With DFT (r2SCAN), we obtain for K2TlPO4 in Imm2, no. 44 (under biaxial strain of +1.5% in the (001) plane, other dimensions fixed) (remark: doubtful) a hole mass (harmonic mean over directions) of 1.442 m_e.

Calculations on BaCdAsF in P4/nmm with DFT (PBEsol) yield a volume of 22.6 Å³ per atom.

Calculations on InSiS3 in P-31m, no. 162 with MACE-MPA-0+D3(BJ) (machine-learned potential) (remark: without LO-TO splitting) yield a top optical phonon of 574 cm⁻¹.

Calculations on the molybdenum rhenium sulfide MoReS4 in P-6m2, no. 187 with rev-vdW-DF2 yield a density of states within about 0.2 eV of the Fermi level of 0.590 states/eV per atom, a spin polarisation near the Fermi level of 8.97 % and a largest spin moment on one atom of 0.239 μB.

Calculations on the strontium vanadium iodide SrVI4 in P2/m, no. 10 with DFT (LDA) yield a net moment of 0.50 μB per atom.

With HISS, we obtain for V6MnCo in Cmmm (P4/mmm order) a theoretical band gap of 0.00 eV.

Calculations on SnPbMg2Se2Te2 in P3m1, no. 156 (ε_biax = -1% in the (0001) plane) with DFT (PBEsol) yield a hole mass (harmonic mean over directions) of 0.536 m_e, a median energy of the optical transitions of 3.576 eV, an energy relative to the unstrained cell of 1.452 meV/atom and a mean in-plane stress, positive in tension of -0.669 GPa.

With PET-OMat-S (machine-learned potential), we obtain for L12 VCo3 a volume of 10.9 Å³ per atom. Experiment gives VCo3 (P6/mmm) a volume of 11.21 Å³/atom (diffraction).